Computed values

At the MS-PBEl level, Sn₅Se₅S (C2/m) shows a density of states within about 0.4 eV of the Fermi energy of 0.401 states/eV per atom. According to DFT-r2SCAN, BaY₄In₅ (P4/mmm) (remark: doubtful) has a density of states within about 0.2 eV of the Fermi energy of 0.519 states/eV per atom. As measured, undoped HfS3 (P21/m) has a band gap of 1.95 eV. At the HSE06+D3 level, a Mg atom occupying a Hf lattice site in HfS₃ (P2₁/m) (x_Mg = 25%) (remark: doubtful: the cells may be in different spin or electronic states, so their differences needn't come from the stated change) shows a calculated widest DOS gap near the Fermi level E_F of 2.226 eV and a calculated gap between the highest occupied and lowest unoccupied levels of 2.226 eV. According to DFT-r2SCAN, Mn₇InN₂ (P4/mmm) has an a of 4.011 Å and a cell length c of 8.025 Å. According to r2SCAN+rVV10, the (112̄0) face of TiSi₂C₃ (P3m1) (9.4 Å thick film) has a calculated minimum vertical band gap of 1.101 eV. At the DFT-r2SCAN level, Sr₃LaIn₄ (P4/mmm) shows an atomic volume of 32.8 Å^3/atom. At the DFT-r2SCAN level, the (100) face of BaPt₄Si₄ (I4/m) (16.9 Å thick film) shows an average nearest-neighbor distance of 2.478 Å, an extent of the slab's atomic coordinates along the surface normal of 15.49 Å and a minimum distance between any two atoms of 2.320 Å. According to DFT-r2SCAN, the (11-20) surface of CoNi2Zn (R-3m) (5.0 Å film) has a magnetic moment per atom of 0.82 μB per atom.